DFT results

Task: estimate the DFT (PBE) result for TiNbSi2 [Pmmm].
Answer: atomic volume 15.4 Å^3/atom

Task: estimate the MACE-MPA-0 (machine-learned potential) result for Al3GaCuMgO8 [R3m, No. 160].
Answer: atomic volume 10.0 Å^3/atom

Q: What does DFT (PBEsol) give for Heusler Zn2CuAu?
A: The atomic volume is 14.0 Å^3/atom.
Experiment gives Zn2CuAu (Fm-3m) a volume of 14.38 Å³/atom (diffraction).

Q: What does DFT (PBE) give for InGa2AlO6 [Cm]?
A: The atomic volume is 11.6 Å^3/atom.

Q: What does PET-OMat-S (machine-learned potential) give for Bi2MnAlO6 [P4/mmm]?
A: The atomic volume is 11.4 Å^3/atom.

Q: What does PET-OMat-S (machine-learned potential) give for In6PAs4Sb [P3m1, No. 156] (+2.4% [0001] uniaxial strain)?
A: The atomic volume is 30.6 Å^3/atom.

Q: What does PET-OMAD-S (machine-learned potential) give for TiVCN [P4/mmm, No. 123] (-1% [001] uniaxial strain)?
A: The atomic volume is 9.0 Å^3/atom.

Task: estimate the PET-MAD-S 1.6 (machine-learned potential) result for SnLiSc [F-43m, No. 216].
Answer: atomic volume 20.9 Å^3/atom